First-principles data

TiW3Al2C2 (titanium tungsten aluminum carbide) in P3m1, (11-20) surface plane, 7.5 Å film / PBEsol / WF 4.06 eV
FeCoTe2 in Imm2, (100) surface, 9.8 Å film / RPBE (remark: doubtful) / WF 4.07 eV
half-Heusler ZrCoSb, (1 1 0) surface plane, 10.8 Å film / PBEsol / WF 4.02 eV
Sr-122, (101) film, about 8 Å thick, with Bi for the outermost As / PBE / WF 4.20 eV
thallium, (0001) film, about 14 Å thick, with In for the outermost Tl / SCAN / WF 3.85 eV
Sc2VN3, (10-10) film, about 8 Å thick ({211} on the underlying cubic axes), with In for the outermost Sc / HSE06+D3(BJ)-ATM (remark: doubtful: this k-mesh is coarse for a metal) / WF 4.58 eV
CoCuO4 in Cmmm, (100) surface, 6.0 Å film / PBEsol / WF 7.58 eV
Ca3Sr intermetallic in Pm-3m, (1 1 1) surface plane, 9.7 Å film / r²SCAN / WF 2.93 eV
BaNiS2 in P4/nmm, (100) surface, 8.8 Å film / PBEsol / WF 4.03 eV
WMo3 intermetallic in Cmmm, (0 1 0) surface plane, 11.1 Å film / PBEsol / WF 4.62 eV
SrPtIn2 in Cmcm, (001) surface, 3.9 Å film / WC / WF 3.44 eV
niccolite (nickel arsenide), (11-20) surface plane, 5.5 Å film / r²SCAN / WF 4.95 eV
Sn4As3 (tin arsenide) in R-3m, (10-11) surface plane, 10.6 Å film / r²SCAN / WF 4.56 eV
CaGa2 in P63/mmc, (10-10) surface, 15.7 Å film / PBE / WF 4.40 eV
NaAu2CdGe2 (sodium gold cadmium germanide) in Imm2, (1 0 0) surface plane, 4.3 Å film / PBEsol / WF 3.20 eV
C1 Hf2 N3 Zr2 in R3m, (11-20) surface plane, 4.8 Å film / PBE / WF 3.35 eV
LaNi2Ge2 (lanthanum nickel germanide) in I4/mmm, (1 0 0) surface plane, 4.2 Å film / LDA / WF 4.15 eV
C2 Nb1 Si1 in P63mc, (10-10) surface plane, 11.0 Å film / r2SCAN+rVV10 / WF 4.13 eV
WGeSi in Cmmm, (100) surface, 9.3 Å film / vdW-DF2 / WF 4.44 eV
Hf1 Se1 Te1, neutral vacancy on the tellurium sublattice in a sheet, 48-atom cell / PBE (remark: doubtful) / WF 4.60 eV
Li2AgCd, (110) film, about 9 Å thick / PBEsol / WF 3.83 eV
Hf2 I3 P3 in Pm, sheet, 3 layers / PBE+D3(BJ) (remark: doubtful) / WF 4.15 eV
delta-Pd2Al3, (0001) surface plane, 15.7 Å film / PBE / WF 4.31 eV
Fe3Ni2 intermetallic in Immm, (0 0 1) surface plane, 20.0 Å film / vdW-DF-cx / WF 3.96 eV
AgFeAs (silver iron arsenide) in P4/nmm, (0 0 1) surface plane, 12.2 Å film / PBEsol (remark: doubtful) / WF 3.64 eV
Bi3SbTe6, Sn substituting for Bi (site 2 of 3) in a sheet, 1 in 6 / r²SCAN (remark: doubtful) / WF 5.10 eV
TiSi in Cmmm, (010) surface, 10.5 Å film / PBE / WF 3.65 eV
NiAl in C2/m, (100) surface, 5.3 Å film / vdW-DF-C09 / WF 4.31 eV [experiment: NiAl (Pm-3m): work function 4.8 eV (single crystal, (110) face)]
Ge1 Si1 Th2 in Pmc21, (0 1 0) surface plane, 5.9 Å film / r²SCAN / WF 3.14 eV
zinc thioaluminate in R3m, sheet, 1 layer / revPBE+D3(BJ) (remark: doubtful) / WF 3.01 eV
lutetium in P63/mmc, (0001) surface plane, 16.4 Å film / PBEsol / WF 3.44 eV [experiment: Lu (P63/mmc): work function 3.3 eV (experimental value quoted from Michaelson's 1977 compilation)]
CoAg intermetallic in R-3m, (11-20) surface plane, 6.8 Å film / revPBE / WF 3.82 eV